{"compound": "face-centered cubic Au", "method": "r²SCAN", "density of states N(E) averaged over approximately EF ± 0.2 eV [states/eV per atom]": 0.271, "average vF [10⁵ m/s]": 14.21, "Hill-averaged shear modulus GH [GPa]": 18.77, "Young's modulus E in the Hill approximation [GPa]": 54.13, "c11 [GPa]": 170.5, "c12 [GPa]": 148.2, "measured": "shear modulus 27 GPa, Young's modulus 77 GPa (298 K, commercially pure), C11 190 GPa (fcc, 298 K), C12 161 GPa"}
{"compound": "Ca3ZnO4", "space_group": "Pm-3m", "method": "GGA-PBE", "ΔHf [eV atom⁻¹]": -2.49}
{"compound": "Mg2CdCaSe4", "space_group": "Cm", "system": "+3% equibiaxial strain in (001)", "method": "PBE+D3(BJ)", "hole effective mass mh* harmonically averaged over directions [mₑ]": 0.737}
{"compound": "SrAl2HfO6", "space_group": "P4/mmm", "method": "SevenNet-l3i5 (machine-learned potential)", "Hill-averaged shear modulus GH [GPa]": 115.2, "Young's modulus E in the Hill approximation [GPa]": 287.0, "c11 [GPa]": 311.6, "c12 [GPa]": 146.5, "c13 [GPa]": 106.2, "c33 [GPa]": 352.0}